CFe₂MnSc (P4/mmm), silicon atom occupying a carbon lattice site, substituted fraction x = 1/8 by DFT-PBEsol (remark: doubtful: the differences between the cells may be largely numerical noise or rounding) => net μ_spin per cell 0.007 μB
LaCuIn2 (Cmcm) by r2SCAN+SOC => volume per atom 23.6 Å^3/atom
Ga₂Mg₃N₈Si₃ (P4̄), neutral magnesium-on-gallium antisite defect (site 2 of 2), 32-atom cell, chemical potentials of the pure elements by DFT-PBEsol => defect formation enthalpy ΔH_f 0.54 eV
B₂K₃O₆Y (Pnnm), phosphorus atom occupying an oxygen lattice site (site 2 of 2), substituted fraction x = 1/24 by DFT-HSE06 (remark: doubtful) => computed largest gap near E_F 2.267 eV
SiTe₄Tl₂Zn (100) surface (I4̄2m), thickness t = 12.5 Å by DFT-HSE06 => computed bandgap energy 1.20 eV
Ag₂S₆SeV₃ (101̄0) surface (P6̄2m), thickness t = 14.1 Å by DFT-HSE06 (remark: doubtful: it includes the strain energy of another functional's geometry) => surface energy per unit area 0.90 J m-2
Ti4AgCu3Al4 (Amm2), neutral Ti vacancy (next to 2 Ag, 7 Al, 3 Cu and 4 Ti), 36-atom cell, from the pure elements by DFT-HSE06 (remark: doubtful: it includes the strain energy of another functional's geometry) => defect formation enthalpy ΔH_f 2.84 eV
S₇SeTa₃W (Cm), neutral interstitial nitrogen atom, periodic cell with 36 atoms by SOGGA => average DOS within approximately ±0.4 eV of the Fermi level 0.422 states/eV per atom
NpPd₃ (0001) surface (P6₃/mmc), thickness t = 16.5 Å by DFT (LDA) => total magnetic moment per atom 0.84 μB/atom
BrF₂HgRb (110) surface (P2₁/m), thickness t = 11.7 Å by DFT (LDA) => computed direct band gap 2.574 eV
Ba₃In₈La₂Sr₃ (I4/mmm) by SevenNet-0 (machine-learned potential) => modulus of rigidity (Hill average) 9.07 GPa, polycrystalline Young's modulus (Hill) 24.57 GPa, highest Gamma-point phonon wavenumber of the calculated cell 84.96 1/cm, Voigt-Reuss-Hill Poisson ratio ν_VRH 0.354, longitudinal sound velocity v_l (polycrystalline) 2.682 km s⁻¹, transverse sound velocity v_t of the polycrystalline aggregate 1.275 km s⁻¹
Mg2Rh3In (P4/mmm), (101) surface, 11.9 Å film by MS1 (remark: doubtful: it includes the strain energy of another functional's geometry) => surface energy per unit area 1.88 J m-2
BaO₃Pd (101̄0) surface (P6₃mc), thickness t = 9.8 Å by HISS (remark: doubtful: it includes the strain energy of another functional's geometry) => surface energy per unit area 0.52 J m-2
SrCuNiP2 (I-4m2) by SevenNet-l3i5 (machine-learned potential) => lowest optical-branch frequency at the BZ center (negative for an imaginary mode) 92.67 1/cm
Bi₂MgO₄ (010) surface (C2/m), thickness t = 5.0 Å by HSEsol => computed bandgap energy 2.48 eV
Ta3TiC3Si (Cm), neutral C vacancy (next to 3 Ta and 2 Ti), 24-atom cell by DFT-HSE06 => average DOS within approximately ±0.4 eV of the Fermi level 0.284 states/eV per atom
CuSb₂Y (100) surface (P4/nmm), thickness t = 10.6 Å by rev-vdW-DF2 => computed bandgap energy 0.00 eV
V7Rh (Im-3m), neutral V-on-Rh antisite, 32-atom cell by DFT-PBEsol => average DOS within approximately ±0.4 eV of the Fermi level 1.295 states/eV per atom
Ag₅Sn (C2/m) by mBEEF => computed bandgap energy 0.00 eV
GaIn₂Mg (I4̄m2) by r2SCAN+D4 => computed bandgap energy 0.00 eV
HfS₂Te₂Zr (P2/m) by HSE06+D3(BJ) => computed bandgap energy 0.00 eV
Pt₂SnY (101̄0) surface (P6₃/mmc), thickness t = 7.8 Å by DFT-HSE06 (remark: doubtful: it includes the strain energy of another functional's geometry) => surface energy per unit area 1.76 J m-2
V2Pd (Fd-3m), Cd substituting for Pd, 1 in 8 by DFT-HSE06 => average DOS within approximately ±0.4 eV of the Fermi level 0.646 states/eV per atom
Pt3Al (Pm-3m) by DFT-r2SCAN => E_form -0.72 eV/atom [expt.: Pt3Al (P4/mbm): formation enthalpy -280 kJ/mol, or -0.7255 eV/atom (quoted from the de Boer 1988 and Pretorius 1991 compilations)]